[SevenNet-0+D3(BJ) (machine-learned potential)] KNbO3 (R-3): heat of formation = -2.49 eV/atom [experiment: KNbO3 (orthorhombic perovskite, Amm2): formation enthalpy = -1336 kJ/mol (powder, 298 K, oxide melt solution calorimetry with thermochemical cycle)]
[DFT (LDA)] GeSi2N4 (Imma, no. 74): computed largest spacing between adjacent energy levels near the Fermi level = 1.796 eV, computed energy gap between occupied and unoccupied states = 1.796 eV
[DFT (LDA)] W2Mo2Se7Te (Pm), sheet, 2 layers: computed E_gap = 1.07 eV
[DFT (PBE)] Bi3SbTe6, sheet: ionization energy = 5.18 eV
[SevenNet-l3i5 (machine-learned potential)] In2Si2O7 (C2/m), neutral Si vacancy, 33-atom cell, from the pure elements: formation energy = 14.72 eV
[DFT (PBEsol)] Ti2CSi (Pmc21, no. 26): elastic Debye temperature θD = 771.9 K
[DFT (PBEsol)] (010)-oriented SnGe2C3 surface (Imm2, no. 44), d_slab = 10.0 Å, hydrogen termination: surface energy referenced to the bulk and molecular H2 = -0.278 J m-2
[vdW-DF] Mg9ZnCd2O12 (C2/m, no. 12) (remark: doubtful: it includes the strain energy of another functional's geometry): formation energy referenced to the R-3m phases of Mg3ZnO4 and Mg3CdO4 = 10.26 meV per atom